Computed values

According to r2SCAN, CsFeF4 [Pbcm] (remark: not the ground state) has a largest single-site spin moment (m_max) of 4.296 μB. According to r2SCAN, a N substitutional on O (N_{O}) (site 4 of 4) in BaPbHf2O6 [Pmm2] (16.7% N doping) (remark: doubtful) has a largest single-site spin moment (m_max) of 0.568 μB. According to r2SCAN+D3(BJ), a Rb2TiF5(100) slab [Immm] (10.0 Å thick film) has a largest single-site spin moment (m_max) of 0.772 μB. At the rVV10 level, In substituting for Sn in SnH2F2 [P21] (1 in 6) (remark: doubtful: differences from other cells or methods may come from unequal k-meshes, smearings or other settings) shows a largest single-site spin moment (m_max) of 0.191 μB. According to PBEsol+SOC, a BaMoF6(11-20) slab [R-3m] (3.7 Å thick film) has a largest single-site spin moment (m_max) of 1.658 μB. According to HSE06, a Rb2NaRuF6(110) slab [Fm-3m] (6.0 Å thick film) has a largest single-site spin moment (m_max) of 0.707 μB. According to HSE12s, a film, in (0001) orientation, of NiCu2Al2 (about 10 Å thick, orientation given in the ordered crystal's axes, with magnesium in place of the outermost aluminum) (remark: doubtful) has a largest single-site spin moment (m_max) of 1.352 μB. According to r2SCAN, a neutral vacancy on the F sublattice (V_{F}) (site 3 of 6) in a sheet of ZnBi2F12 (30 atoms/cell) has a largest single-site spin moment (m_max) of 0.199 μB. At the r2SCAN level, a neutral Ge vacancy (site 3 of 5) in SiGe5N8 [Pm] (28-atom cell) (remark: doubtful) shows a largest single-site spin moment (m_max) of 0.632 μB. At the HSE06 level, BaAgCrTe3 [P21/m] shows a largest single-site spin moment (m_max) of 3.366 μB. According to r2SCAN, a Ba2RuO2Se2(010) slab [C2/m] (10.0 Å thick film) has a largest single-site spin moment (m_max) of 1.312 μB. At the r2SCAN+rVV10 level, NaMnSi2O6 [C2/c] shows a largest single-site spin moment (m_max) of 3.440 μB. At the r2SCAN level, a Re substitutional on W (Re_{W}) in LuWO4 [P2/c] (site fraction 1/4) (remark: doubtful: differences from other cells or methods may come from unequal k-meshes, smearings or other settings) shows a largest single-site spin moment (m_max) of 1.555 μB. At the HSE06 level, a TmSeO3Cl(010) slab [Pnma] (6.9 Å thick film) shows a largest single-site spin moment (m_max) of 1.968 μB. At the vdW-DF2 level, a neutral As-on-Fe antisite in PrFe4As12 [Im-3] (34-atom cell) shows a largest single-site spin moment (m_max) of 2.141 μB. According to HSE12, AgNiO2 [C2/c] has a largest single-site spin moment (m_max) of 1.000 μB. Measurements on AgNiO2 (2H hexagonal, charge-ordered sqrt3 x sqrt3 cell, P6322) find an ordered moment of 1.522 μB (for Ni, 4 K, neutron powder diffraction). At the optB86b-vdW level, Ti2AgAl3 [R-3m] (remark: doubtful) shows a largest single-site spin moment (m_max) of 0.175 μB. According to HSE06, MnZnCr3AlSe8 [R3m] has a largest single-site spin moment (m_max) of 4.451 μB and a ΔH_mix relative to Mn2Cr3AlSe8 (R-3m) and Zn2Cr3AlSe8 (R-3m) of 1.407 meV atom⁻¹. According to HSE06, the (100) surface of SrV3O8 [C2/m] (12.9 Å film) has a largest single-site spin moment (m_max) of 0.823 μB. According to HSE06, an Ir2InO6(11-20) slab [P-31m] (7.7 Å thick film) (remark: doubtful: the cells may differ in a second way, such as a distortion that only some of them made, so their differences needn't come from the stated change) has a largest single-site spin moment (m_max) of 0.804 μB. According to HISS, MoBiF6 [R-3] has a largest single-site spin moment (m_max) of 2.044 μB. According to r2SCAN, a Hf substitutional on Al (Hf_{Al}) in monoclinic AlNbO4 (site fraction 1/6) (remark: doubtful) has a largest single-site spin moment (m_max) of 0.318 μB. At the rev-vdW-DF2 level, an Ir substitutional on Nb (Ir_{Nb}) in Ba2LaNbO6 [C2/m] (site fraction 1/4) (remark: doubtful: differences from other cells or methods may come from unequal k-meshes, smearings or other settings) shows a largest single-site spin moment (m_max) of 1.120 μB. At the PBEsol level, a TlMnCl3(010) slab [Pnma] (7.5 Å thick film) shows a largest single-site spin moment (m_max) of 4.348 μB. At the LDA level, the (001) surface of Na2Li2IrO4 [C2/m] (6.0 Å film) shows a largest single-site spin moment (m_max) of 0.253 μB. According to HSE06, Ba2SrMnS5O [I4mm] has a largest single-site spin moment (m_max) of 2.948 μB. According to r2SCAN, Sc2MnS4 [Fd-3m] (remark: not the ground state) has a largest single-site spin moment (m_max) of 4.366 μB. In experiments on it, the ordered moment is 5.27 μB (cubic spinel, single crystal, for Mn, 1.38 K, single-crystal neutron diffraction refinement). According to vdW-DF2, a W substitutional on Sn (W_{Sn}) in kesterite-type Cu2ZnSnS4 (site fraction 1/4) has a largest single-site spin moment (m_max) of 1.151 μB. According to PBEsol, a KFeCl4(001) slab [P21/c] (14.6 Å thick film) has a largest single-site spin moment (m_max) of 3.693 μB. According to r2SCAN, Cu2MnZrS4 [Fmm2] has a largest single-site spin moment (m_max) of 4.261 μB. At the v2-sregTM level, a (001) film of MnAsSe (about 8 Å thick (on the ordered crystal's own axes), with Bi for the outermost As) (remark: doubtful) shows a largest single-site spin moment (m_max) of 3.278 μB. At the r2SCAN level, Cs2MnF2Cl4 [I4/mmm] shows a largest single-site spin moment (m_max) of 2.675 μB.